Simulation summary

FeRh2S4 in P-1; HISS (remark: doubtful: the cell isn't fully relaxed); volume 16.5 A^3/atom
CdGaPSe in R3m; PET-OMat-S (machine-learned potential); volume 24.8 A^3/atom
LaPtAlGe in Cmcm, [010] axis strained uniaxially by -1%; r2SCAN; volume 21.0 A^3/atom
Sc$_2$CuC$_2$ in C2/m; PET-OMat-S (machine-learned potential) (remark: doubtful: it relaxed to a cell whose proportions differ from the given one's by over 8%); volume 13.5 A^3/atom
Sr$_2$ZnGa in R3m; PBEsol; volume 33.6 A^3/atom
MgZrAg in P4/nmm; r2SCAN; volume 20.4 A^3/atom
YZnGa2 in P4/nmm; PET-OMAD-S (machine-learned potential); volume 19.3 A^3/atom
Zr8Rh in I4/mmm; HSE06; volume 21.6 A^3/atom
TaPt$_2$Ni in I4/mmm, [001] axis strained uniaxially by +2%; PBEsol; volume 14.4 A^3/atom
AgSbS$_{16}$F$_6$ in C2/c, at a pressure of 2 GPa; r2SCAN+D3(BJ)-ATM; volume 19.5 A^3/atom [experimental value: AgSbS16F6 (C2/c) at ambient pressure: volume 21.92 Å³/atom (diffraction)]
CuInTe$_2$ (copper indium ditelluride) in I$\bar{4}$2d, [001] axis strained uniaxially by -1.5%; PET-OMat-S (machine-learned potential); volume 31.1 A^3/atom [experimental value: unstrained CuInTe2 (I-42d): volume 29.33 Å³/atom (diffraction)]
MgZn4Se4Te in Imm2, -1.2% biaxial strain in the (001) plane; PBEsol; volume 24.0 A^3/atom